Computed values

| crystal | space group | system | lab value | method | remark | result |
|---|---|---|---|---|---|---|
| GePb | P6_3/mmc, No. 194 | under 4.5 GPa | - | PBEsol | doubtful | mean magnitude of the group velocity on the Fermi surface 9.195 10⁵ m/s |
| Ag3Co2Cu11 | P3m1, No. 156 | - | - | EAM (force field) | - | Voigt–Reuss–Hill shear modulus 28.15 GPa; Young's modulus (Voigt–Reuss–Hill average) 78.43 GPa; elastic modulus C11 153.9 GPa; elastic modulus C12 110.5 GPa; elastic modulus C13 88.49 GPa; elastic modulus C33 225.7 GPa |
| zincblende AlP | F-43m, No. 216 | +1% equibiaxial strain in (111) | unstrained AlP (zincblende, F-43m): band gap = 2.45 eV (298 K, indirect) | HSE06@PBE | - | computed band gap Eg 2.25 eV |
| NiAs-type IrSn | - | - | a = 3.988, c = 5.567 Å (NiAs type) | PBE | - | a 4.026 angstrom; unit-cell parameter c 5.647 angstrom; density ρ 13.03 g/cm^3; ⟨dNN⟩ 2.719 angstrom |
| ordered Ti0.5Hf0.5C | R3m, No. 160 | - | - | SevenNet-0 (machine-learned potential) | - | volume per atom 14.6 Å3/atom |
| H2LiO2Rb | Pm, No. 6 | - | - | PBEsol | - | computed band gap Eg 2.99 eV |
| CuO | P4_2/mmc, No. 131 | - | CuO (C2/c): volume = 10.13 Å³/atom (diffraction) | CHGNet 0.3.0 (machine-learned potential) | - | volume per atom 11.1 Å3/atom |
| Si5CGe4 | R3m | +2% uniaxial strain along [0001], other dimensions held | - | MS2 | - | near-Fermi-level density of states (DOS, window half-width ≈ 0.2 eV) 0.040 states/eV per atom |